Calculated properties

| compound | symmetry | case | theory | remark | result | measured |
|---|---|---|---|---|---|---|
| tungsten molybdenum sulfide WMoS4 | Pmmn, #59 | - | HSE06+D3 | - | calculated E_g 1.57 eV | WMoS4 (alloy, P63/mmc): band gap = 1.4 eV (photoluminescence at ambient conditions) |
| Tl3ErV2O8 | P-3m1 | - | mBEEF | doubtful | directionally averaged hole effective mass (harmonic mean) 1.185 m_e | - |
| Ni2P2O7 | C2/m | - | LDA | - | largest single-site spin moment (m_max) 1.605 Bohr magnetons | - |
| platinum cobalt silicide Pt2Co3Si4 | P3m1, #156 | - | mBEEF | - | ΔE_f -0.23 eV per atom | - |
| La2CdZnP2O2 | P-4m2, #115 | - | BEEF-vdW | - | stiffness matrix element C33 87.30 GPa; stiffness matrix element C44 23.01 GPa; Voigt-Reuss-Hill Poisson ratio ν_VRH 0.281; longitudinal wave velocity of the polycrystalline aggregate 4.370 km/s; transverse sound velocity v_t of the polycrystalline aggregate 2.412 km/s; elastic-constant Debye temperature T_D 297.2 K | - |
| beta1-potassium hexafluorouranate(IV) | - | - | TPSSh | - | largest single-site spin moment (m_max) 1.957 Bohr magnetons | - |
| tetramanganese nitride (Mn4N) | Pm-3m, #221 | (110) biaxial strain, ε_∥ = +3%, ε_⊥ = 0 | LDA | doubtful | net magnetization 0.31 μB/atom | unstrained Mn4N (Pm-3m): saturation moment per atom = 0.228 μB (powder, 77 K, Faraday balance) |
| Hg3SnPb2As3Sb3 | Cm, #8 | - | PET-MAD-S 1.6 (machine-learned potential) | without LO-TO splitting | highest phonon wavenumber at q = 0 (without LO–TO splitting) 214 cm⁻¹ | - |
| vanadium molybdenum telluride V2MoTe6 | C2/m, #12 | uniaxial strain ε = -0.75% along [100] | PBEsol+DMFT | - | calculated E_g 0.00 eV | - |
| Al4GaNP4 | Imm2, #44 | uniaxial strain ε = -2% along [001] | TASK | - | calculated minimum vertical band gap 1.429 eV | - |
| Ni2SiO4 | Fd-3m | at 20 GPa | PBEsol | - | volume 8.5 Å³ per atom | Ni2SiO4 (Fd-3m) at ambient pressure: volume = 9.30 Å³/atom (296 K, diffraction) |
| lead tin selenide Pb4SnSe5 | R-3m, #166 | - | r2SCAN | - | volume 29.1 Å³ per atom | - |
| magnesium cadmium mercury telluride MgCd2Hg2Te5 | Imm2, #44 | (001) plane strained biaxially by +4.5% | GW (G0W0 from r²SCAN) | - | calculated minimum vertical band gap 0.716 eV | - |
| lanthanum sesquitelluride (La2Te3) | Fddd, #70 | - | r2SCAN | - | average electron effective mass 0.43 m_e | - |
| magnesium zinc oxide Mg3ZnO4 | Cmmm, #65 | - | PBEsol | - | Hill-averaged shear modulus G_H 105.5 GPa; Hill Young's modulus E_H 260.8 GPa; Voigt-Reuss-Hill Poisson ratio ν_VRH 0.236; longitudinal wave velocity of the polycrystalline aggregate 8.284 km/s; transverse sound velocity v_t of the polycrystalline aggregate 4.871 km/s; elastic-constant Debye temperature T_D 760.5 K | - |
| Mg3Sn2ZnO6 | P4mm | at 4.5 GPa | r²SCAN+D3(BJ) | doubtful | average electron effective mass 0.64 m_e | - |
| AuIn3As2Se2 | P-4m2 | - | PBE0 | doubtful: the k-mesh, or the interpolation on it, may be too coarse | calculated minimum vertical band gap 0.745 eV | - |
| barium lead titanium oxide Ba2PbTiO6 | Fm-3m, #225 | (001) plane strained biaxially by +2% | PBEsol | - | strain-induced change in total energy 9.309 meV atom⁻¹; average of the two in-plane principal stresses (tension taken as positive) 5.384 GPa | - |
| Mn2GeI6 | P-31m | - | LDA | without LO-TO splitting | highest phonon wavenumber at q = 0 (without LO–TO splitting) 182 cm⁻¹ | - |
| intermetallic UPt4Cd | F-43m, #216 | - | PBEsol | not the ground state | stiffness matrix element C12 155.0 GPa; stiffness matrix element C44 111.6 GPa; Voigt-Reuss-Hill Poisson ratio ν_VRH 0.303; longitudinal wave velocity of the polycrystalline aggregate 4.240 km/s; transverse sound velocity v_t of the polycrystalline aggregate 2.256 km/s; elastic-constant Debye temperature T_D 288.5 K | - |
| C10F22 | P-1, #2 | - | LDA | doubtful | directionally averaged hole effective mass (harmonic mean) 4.648 m_e | - |
| Sn2SiPTe2 | P-4m2 | - | r²SCAN+rVV10 | - | crystal density 6.144 g/cm3; mean nearest-neighbour distance 2.901 Å; a-axis length 3.762 Å; unit cell dimension c 10.53 Å; ⟨d⟩ from the Sn site to its 8 NNs 3.025 Å | - |
| magnesium hafnium zirconium nitride Mg2HfZrN4 | P2/m, #10 | (001) biaxial strain, ε_∥ = +2%, ε_⊥ = 0 | r²SCANh | - | calculated E_g 2.10 eV | - |
| Ba3Al2GeSi | C2/c, #15 | - | PET-OMat-S (machine-learned potential) | - | transverse sound velocity v_t of the polycrystalline aggregate 2.118 km/s; elastic-constant Debye temperature T_D 220.5 K | - |